Formula & Symmetry & Case & Method & Result & experimental value \\
\hline
TiSnS4 & P-3m1 & neutral H interstitial, under -1.2% of biaxial strain in the (0001) plane, 24-atom cell & PBE+D3(BJ) & calculated energy gap between occupied and unoccupied states 0.000 eV & - \\
hexagonal KHgAs (112̄0) & P6₃/mmc & 6.8 Å thick film & PBE+D3 & ionization energy 3.86 eV & - \\
trigonal K₂PdC₂ (112̄0) & P3̄m1 & 10.4 Å thick film & LDA & electron affinity 1.56 eV & - \\
orthorhombic BaCO₃ (001) & Pnma & 17.7 Å thick film & HSE06@PBE & calculated bandgap 4.94 eV & - \\
chalcopyrite CdGeP₂ (110) & I4̄2d & 6.1 Å thick film & revPBE & electron affinity 4.59 eV & CdGeP2 (chalcopyrite, I-42d): electron affinity = 3.98 eV \\
α-MgCl₂ & R3̄m & (0001) biaxial strain, ε∥ = +2% & PBE+D3(BJ) & length of lattice vector a 3.689 Å; length of lattice vector c 17.33 Å & unstrained MgCl2 (chloromagnesite, R-3m): a = 3.632, c = 17.795 Å (298 K, X-ray diffraction) \\
C & R-3m & sheet, 2 layers & rev-vdW-DF2 & cleaving energy 0.38 J/m^2 & - \\
Na2BaSi4 & Ima2 & - & PBE & length of lattice vector a 9.557 Å; cell parameter along the b axis 18.11 Å; length of lattice vector c 8.572 Å & a = 9.524, b = 17.98, c = 8.57 Å (296 K, diffraction, on the paper's own axes) \\